When trigonal AsSeCl (#156) (biaxially strained by +1.5% in the (0001) plane) is calculated with HSE06+D3, the mean atomic volume is 25 Å3/atom.
We ran DFT (PBEsol) on triclinic La2GdAl3Te6 (#1) and found that its Hill shear modulus is 36.12 GPa, its Hill-averaged Young's modulus is 88.96 GPa, its Γ-point frequency of the computational cell's topmost phonon branch is 292.4 1/cm, its highest spin moment of any atom is 6.963 μ_B, its mixing energy relative to LaAlTe2 and GdAlTe2 in the Pm structure is 3.587 meV atom⁻¹ and its ν_VRH is 0.231.
We ran DFT (LDA) on cubic FeRhCoSi (#216) and found that its electronic DOS in a window of about ±0.2 eV centered on the Fermi energy is 1.538 states/eV per atom, its mean magnitude of the group velocity on the Fermi surface is 1.876 10⁵ m/s, its spin polarization around the Fermi energy is -69.74 % and its highest spin moment of any atom is 2.733 μ_B.
We ran HISS on orthorhombic Sr2Ag (#58) and found that its mean atomic volume is 46 Å3/atom.
When trigonal CaBeZnTe3 (#156) is calculated with HSE12s, the calculated smallest direct gap is 2.399 eV and the hole eff. mass (directional harmonic avg.) is 0.501 m0.
We ran PET-OMat-S (machine-learned potential) on cubic Co3PdMn4 (#229) (in the unit cell of Co3NiMn4) and found that its lowest ω_opt(Γ) (< 0 if imaginary) is 113.8 1/cm.
We ran TASK on anti-ReO3 Cu3N and found that its calculated smallest direct gap is 0.946 eV. In the lab, Cu3N (Pm-3m) shows a smallest direct gap of 2.21 eV (film, deposited in pure N2 at 3.5 Pa, Tauc plot).
When tetragonal CaSn2S3 (#139) is calculated with r2SCANh (remark: doubtful: the k-mesh, or the interpolation on it, may be too coarse), the energy at which optical absorption first reaches 10 per micrometre is 1.046 eV.
When tetragonal Ga7NAs6 (#119) is calculated with DFT (PBEsol), the ΔH_f is -0.2 eV per atom.
We ran DFT (r2SCAN) on VRh3 (Pm-3m) (+0.75% uniaxial strain along [111]) and found that its cell parameter a is 3.780 angstrom, its crystal density is 11.06 g cm⁻³, its mean nearest-neighbour (NN) spacing is 2.665 angstrom, its d_min(Rh–first shell) is 2.665 angstrom, its distance from Rh to its farthest first-shell neighbor is 2.681 angstrom and its ⟨ε_⊥⟩ is -0.144 %. As measured, unstrained VRh3 (γ′, Cu3Au type, Pm-3m) has a = 3.784 Å.
We ran MS-PBEl on Cs2SN2 (R-3m) and found that its hole eff. mass (directional harmonic avg.) is 2.326 m0.
We ran DFT (r2SCAN) on rhombohedral HfZrCrMo3 (#160) and found that its electronic DOS in a window of about ±0.4 eV centered on the Fermi energy is 0.606 states/eV per atom, its Γ-point frequency of the computational cell's topmost phonon branch is 332.8 1/cm and its mixing energy relative to HfZrCr4 and HfZrMo4 in the F-43m structure is 14.59 meV atom⁻¹.
When orthorhombic TiMo2TaSi4 (#25) is calculated with DFT (PBEsol), the ΔH_f is -0.4 eV per atom.
When rhombohedral Ti2WB6 (#166) is calculated with DFT (PBEsol), the mean atomic volume is 8 Å3/atom.
We ran rev-vdW-DF2 on Sn3Ge2Si (I-4m2) and found that its elastic stiffness constant C44 is 36.09 GPa, its ν_VRH is 0.234, its empirically predicted hardness H_V is 4.426 GPa, its longitudinal wave velocity of the polycrystalline aggregate is 4.136 km s⁻¹, its shear sound speed (polycrystalline) is 2.437 km s⁻¹ and its Debye temperature (elastic) is 259.7 K.
We ran r2SCAN+D3(BJ) on rhombohedral Ta2CSe2 (#166) and found that its ΔH_f is -0.9 eV per atom.
We ran PET-OMAD-S (machine-learned potential) on Ag2ZnGeSeS3 (Cm) and found that its ΔH_f is -0.3 eV per atom.
When tetragonal KAu2SbSe4 (#121) is calculated with rev-vdW-DF2 (remark: without LO-TO splitting), the highest Γ-point phonon frequency is 172 1/cm.
We ran HSE06+D3(BJ) on PN2F5 (P1) (at 3 GPa) and found that its calculated smallest direct gap is 10.18 eV.
We ran HISS on orthorhombic Ti3Ir2NiGa2Al (#38) and found that its electronic DOS in a window of about ±0.2 eV centered on the Fermi energy is 0.083 states/eV per atom.
When AgGaTe2 (I-42d) (+1.5% biaxial strain in the (110) plane) is calculated with PET-OMat-S (machine-learned potential), the mean atomic volume is 32 Å3/atom. Experimentally, unstrained AgGaTe2 (I-42d) has a volume of 29.51 Å³/atom (diffraction).
We ran RS-DDH+SOC on monoclinic RbNaZnS2 (#15) and found that its calculated band gap is 4.2 eV.
When rhombohedral Zr3C (#167) is calculated with rSCAN, the mean atomic volume is 19 Å3/atom.
We ran RS-DDH on cinnabar-type HgSe and found that its calculated band gap is 1.4 eV. Experimentally, HgSe (F-43m) has a band gap of 0.0 eV (zero-gap material).
When tetragonal Fe2Co3 (#139) is calculated with DFT (LDA), the magnetic moment is 2.0 μB/atom.
When rhombohedral In2Ga5P3Sb4 (#160) is calculated with DFT (r2SCAN), the mean atomic volume is 27 Å3/atom.
When orthorhombic Ta4Nb4MnFe (#65) (+2.4% uniaxial deformation along [010]) is calculated with hybrid DFT (HSE06) (remark: doubtful), the E(ε) − E(0) is 6.405 meV atom⁻¹.
We ran hybrid DFT (HSE06) on monoclinic NaPS (#11) and found that its calculated smallest direct gap is 1.298 eV and its hole eff. mass (directional harmonic avg.) is 0.474 m0.
We ran DFT (r2SCAN) on rhombohedral AuMnS2 (#166) (in the unit cell of AuCoS2) (remark: doubtful: the cells may be in different spin or electronic states, so their differences needn't come from the stated change) and found that its lowest ω_opt(Γ) (< 0 if imaginary) is 88.05 1/cm.
When tetragonal GeSi5 (#119) (-3% uniaxial deformation along [110]) is calculated with DFT (PBEsol), the lowest ω_opt(Γ) (< 0 if imaginary) is 102.7 1/cm, the κ_l,avg (300 K) is 53.74 W m⁻¹ K⁻¹, the κ_ph(300 K) perpendicular to the c axis is 58.83 W m⁻¹ K⁻¹ and the mean κ_lat of the monoisotopic crystal at T = 300 K is 58.59 W m⁻¹ K⁻¹.
When triclinic ordered KAgCdSe0.5S1.5 (#1) is calculated with DFT (r2SCAN), the average electronic part of the relative permittivity is 4.564 and the polarization-averaged long-wavelength refractive index is 2.136.
We ran DFT (r2SCAN) on tetragonal Cs2SeI4 (#139) (biaxially strained by +2.4% in the (001) plane) (remark: without LO-TO splitting) and found that its highest Γ-point phonon frequency is 136 1/cm.